δ-Al3Ni2 (space group P-3m1), +2% uniaxial strain along [0001] | EAM (force field) | volume 15.9 Å³/atom
Cd2ZnSe3 (space group I-4m2) | PET-OMAD-S (machine-learned potential) | volume 26.1 Å³/atom
NbRhCo₂ (space group P4/mmm) | MACE-MPA-0 (machine-learned potential) | volume 13.1 Å³/atom
MoCoNiCu (space group I-4m2) | PBEsol | volume 11.6 Å³/atom
SrAl₂Si₂ (space group P-3m1) | r2SCAN | volume 22.6 Å³/atom
hexagonal NbB₂, (11-20) biaxial strain, ε = +2% | PBE | volume 9.7 Å³/atom
AlBAs₂ (space group P-4m2) | PBEsol | volume 18.0 Å³/atom
YNi2 (space group Fd-3m) | PET-OMAD-S (machine-learned potential) | volume 14.7 Å³/atom [measured: volume = 15.26 Å³/atom (diffraction)]
fluorite-type LaH₂ (space group Fm-3m) | LDA | volume 14.3 Å³/atom [measured: volume = 15.17 Å³/atom (diffraction)]
ceria (CeO₂), (001) biaxial strain, ε = +1.5% | MS2 | volume 13.5 Å³/atom [measured: unstrained CeO2 (Fm-3m): volume = 13.19 Å³/atom (295 K, diffraction)]
Hf₂Au (space group I4/mmm), (001) biaxial strain, ε = +0.8% | PET-OMAD-S (machine-learned potential) | volume 19.9 Å³/atom [measured: unstrained Hf2Au (I4/mmm): volume = 20.19 Å³/atom (diffraction)]
CsCl-type IrGa (space group Pm-3m) | PET-OMAD-S (machine-learned potential) | volume 13.8 Å³/atom [measured: volume = 13.55 Å³/atom (diffraction)]